First-principles data

Compound; Space group; Case; Theory; Remark; Result; experiment
rhombohedral Ba₃In₄O₉; R32, no. 155; -; SevenNet-l3i5 (machine-learned potential); -; formation energy -1.96 eV per atom; -
trigonal Hf₄NbS₈Te₂; P3m1, no. 156; +2% strain applied along the [112̄0] axis; DFT (LDA); -; density of states within about 0.4 eV of the Fermi level 0.304 states/eV per atom; -
hexagonal MoNbGe₂; P6̄m2, no. 187; 5 GPa; PBEsol+SOC; -; density of states within about 0.2 eV of the Fermi level 1.283 states/eV per atom; -
In5AlP6; Pm; +1.5% biaxial strain in the (010) plane; DFT (PBEsol); -; calculated band gap 0.66 eV; -
monoclinic C₄HN₅; P2₁/c, no. 14; -; HSE06+D3(BJ); -; calculated band gap 5.17 eV; -
Li2Ta2SeO3; P3m1; -; hybrid DFT (HSE06); -; formation energy -1.93 eV per atom; -
MoSi2-type Cr₂Al; -; 6 GPa; hybrid DFT (HSE06); -; "density of states within about 0.2 eV of the Fermi level 0.455 states/eV per atom; mean Fermi velocity 5.031 10⁵ m/s"; -
orthorhombic TiAl₂; Cmcm, no. 63; in the TiSi₂ lattice; hybrid DFT (HSE06); -; calculated band gap 0.00 eV; -
monoclinic ordered TlBr₀.₈I₀.₂; C2/m, no. 12; -; DFT (PBEsol); doubtful; hole mass (harmonic mean over directions) 0.343 m_e; -
Pt6Mn5Al; C2/m; -; hybrid DFT (HSE06); "not the ground state; doubtful: it includes the strain energy of another functional's geometry"; formation energy -0.64 eV per atom; -
rhombohedral IrCo₂Ni₂Si₁₀; R3m, no. 160; -; DFT (PBEsol); -; density of states within about 0.4 eV of the Fermi level 0.226 states/eV per atom; -
L10 iron platinum; P4/mmm, no. 123; strained +4.5% in shear between [110] and [001]; DFT (LDA); -; "density of states within about 0.2 eV of the Fermi level 0.776 states/eV per atom; mean Fermi velocity 4.351 10⁵ m/s; spin polarisation near the Fermi level -13.71 %; largest spin moment on one atom 2.692 μB; energy relative to the unstrained cell 12.01 meV/atom; shear stress 6.463 GPa"; FePt (P4/mmm): ordered moment 2.8 μB (for Fe, by neutron diffraction, on a bulk sample)
Li6PO5I; F-43m; +1% biaxial strain in the (001) plane; GW (G0W0 from HSE06); -; calculated band gap 8.29 eV; -
CaTiCl6; R-3; -; DFT (PBEsol); -; "density 2.548 g/cm³; mean distance to the nearest neighbour 2.386 Å; lattice constant a 6.273 Å; lattice constant c 17.25 Å; mean distance from the Cl site to its first shell of neighbours 2.337 Å"; -
Mn2Pd3Ni; C2/m; -2.4% uniaxial strain along [010], other dimensions held; AM05; -; "density of states within about 0.2 eV of the Fermi level 0.699 states/eV per atom; spin polarisation near the Fermi level -22.64 %; largest spin moment on one atom 3.886 μB"; -
monoclinic C₇H₈Cl₂O₄; C2, no. 5; 2 GPa; rev-vdW-DF2; doubtful; mean electron effective mass 4.67 electron masses; -